Simulation summary

Within LDA, hexagonal Be2YN2Cl (space group P-6m2, no. 187) (-1.6% biaxial strain in the (0001) plane) is found to have an average electron effective mass of 0.97 m_0. 1T-platinum disulfide was studied in LDA (remark: doubtful: it relaxed to a cell whose proportions differ from the given one's by over 8%; without LO-TO splitting), where its highest optical phonon frequency at Γ equals 349 1/cm. In experiments on PtS2 (P-3m1), the highest zone-centre phonon is 343 cm⁻¹ (film, Raman). hexagonal PdAu3 (space group P-6m2, no. 187) was studied in PBEsol, where its elastic stiffness coefficient c13 equals 132.7 GPa, its elastic stiffness coefficient c33 equals 246.9 GPa, its elastic stiffness coefficient c44 equals 25.74 GPa, its isotropic Poisson ratio (VRH) equals 0.404, its polycrystalline P-wave velocity equals 3.605 km s⁻¹ and its aggregate shear-wave velocity VS equals 1.446 km s⁻¹. BaTi2SnS6 (space group P4/mmm) (at 1 GPa) was studied in PBE, where its volumetric change equals -1.290 %. Within PBEsol, monoclinic SiSn (space group Cm, no. 8) (-1% biaxial strain in the (001) plane) is found to have an a-axis lattice constant of 13.86 Å, a b of 4.173 Å, a lattice parameter c of 7.411 Å, a mass density of 4.618 g/cm³, a mean nearest-neighbor separation of 2.498 Å and a shortest bond length from Sn to its first coordination sphere of 2.563 Å. Within WC, hexagonal manganese telluride (MnTe) (space group P63/mmc, no. 194) (at 1 GPa) (remark: doubtful) is found to have a D(E) averaged from about 0.2 eV below to about 0.2 eV above EF of 0.398 states/eV per atom. orthorhombic In2AlPSb2 (space group Imm2, no. 44) was studied in PBE, where its atomic volume equals 30.8 Å^3/atom. Within HSE06@PBE, trigonal InAlSb2 (space group P3m1, no. 156) is found to have a calculated lowest direct bandgap of 1.123 eV. Within SevenNet-0 (machine-learned potential), tetragonal PtPd2 (space group I4/mmm, no. 139) (+1% uniaxial strain along [100]) is found to have an atomic volume of 15.6 Å^3/atom. Within optB88-vdW, Y4Bi3Sb (space group Pm-3m) is found to have an atomic volume of 30.9 Å^3/atom. Within PBE, monoclinic Mn2IrCu (space group C2/m, no. 12) (on the lattice of Mn2IrPd) is found to have a magnetic moment per atom of 0.00 μB per atom. Within r2SCAN, rhombohedral TiSn3S8 (space group R-3m, no. 166) is found to have a hole effective mass (harmonic mean over directions) of 0.981 m_0. monoclinic TeMoN3F3 (space group Cm, no. 8) was studied in rev-vdW-DF2, where its ΔEf equals -0.84 eV per atom. Within WC, monoclinic Ga3AlO6 (space group Cm, no. 8) (+1.6% uniaxial strain along [010]) (remark: doubtful) is found to have a hole effective mass (harmonic mean over directions) of 3.669 m_0. Within PBE+D3(BJ), trigonal selenium (space group P3221, no. 154) (-1.2% biaxial strain in the (0001) plane) is found to have an a-axis lattice constant of 4.012 Å, a lattice parameter c of 5.168 Å, a mass density of 5.460 g/cm³, a mean nearest-neighbor separation of 2.451 Å, a shortest bond length from Se to its first coordination sphere of 2.451 Å and a longest Se bond length in the first coordination shell of 2.451 Å. When unstrained Se (grey hexagonal, P3121) is measured, a = 4.366, c = 4.959 Å. When unstrained Se (hexagonal (metallic), P3121) is measured, the density is 4.79 g/cm³. Within rVV10, hexagonal ScPbPBr2 (space group P-6m2, no. 187) (remark: doubtful) is found to have an average electron effective mass of 0.32 m_0. trigonal CdGeSb2Se5 (space group P3m1, no. 156) (+1% biaxial strain in the (0001) plane, other dimensions held) was studied in rev-vdW-DF2, where its calculated band-gap energy equals 0.24 eV. Within SCAN, Y2LuScO6 (space group P-6m2) is found to have an average electron effective mass of 0.93 m_0. tetragonal Ba2TiZrO6 (space group P4/mmm, no. 123) was studied in LDA+U, where its calculated lowest direct bandgap equals 2.557 eV. Within BKS (force field), orthorhombic silica (SiO2) (space group P212121, no. 19) is found to have an atomic volume of 13.2 Å^3/atom. Measurements on it find a volume of 15.57 Å³/atom (diffraction). Within PBE+D3(BJ), γ-GaSe (space group R3m) is found to have an atomic volume of 24.4 Å^3/atom. In the lab, GaSe (P63/mmc) shows a volume of 24.24 Å³/atom (diffraction). Within optB88-vdW, tetragonal tungsten trioxide (WO3) (space group P4/nmm, no. 129) is found to have a bulk modulus K of 168 GPa. Experiment gives WO3 (P21/c) a bulk modulus of 27 GPa. Within HSE06@PBE, KNaGeF6 (space group F-43m) is found to have a calculated lowest direct bandgap of 8.034 eV. monoclinic zirconium titanate (ZrTiO4) (space group P21/m, no. 11) (at 9 GPa) was studied in PBE, where its calculated lowest direct bandgap equals 2.877 eV. Measurements on ZrTiO4 (alloy, Pbcn) at ambient pressure find a band gap of 3.65 eV (diffuse reflectance at room temperature). Within PBEsol, orthorhombic Hg2SnSe2Te (space group Imm2, no. 44) is found to have an atomic volume of 25.3 Å^3/atom. Within rigid-ion Morse (force field), CaSrTi2O6 (space group Pmm2) (-0.5% biaxial strain in the (001) plane) (remark: doubtful) is found to have an E(ε) − E(0) of 0.519 meV/atom and a mean in-plane stress σ∥ (positive = tensile) of -1.419 GPa. RbKNb2O6 (space group P4/mmm) (+1.6% uniaxial strain along [001]) was studied in r2SCAN (remark: doubtful), where its hole effective mass (harmonic mean over directions) equals 1.478 m_0. orthorhombic W3MoSe8 (space group Imm2, no. 44) (+2% biaxial strain in the (010) plane, other dimensions held) was studied in PBE+D3(BJ), where its mean nearest-neighbor separation equals 2.547 Å, its shortest bond length from W to its first coordination sphere equals 2.542 Å and its longest W bond length in the first coordination shell equals 2.549 Å. Within PBEsol, AgAlMo2O8 (space group P2/c) is found to have a calculated band-gap energy of 1.59 eV. Within PBE, cubic GaAl3N4 (space group P-43m, no. 215) (+1.8% shear strain between [001] and [110]) is found to have a calculated band-gap energy of 3.36 eV. As measured, Al0.75Ga0.25N (alloy, wurtzite, P63mc) has a band gap of 5.25 eV (film, 300 K, deep-UV photoluminescence). trigonal TaWCrC (space group P-3m1, no. 164) (P-3m1 order with 0% unlike pairs) was studied in PBE, where its atomic volume equals 13.2 Å^3/atom. Within HSE06, a sheet of InSbSeTe2 is found to have a calculated lowest direct bandgap of 1.201 eV.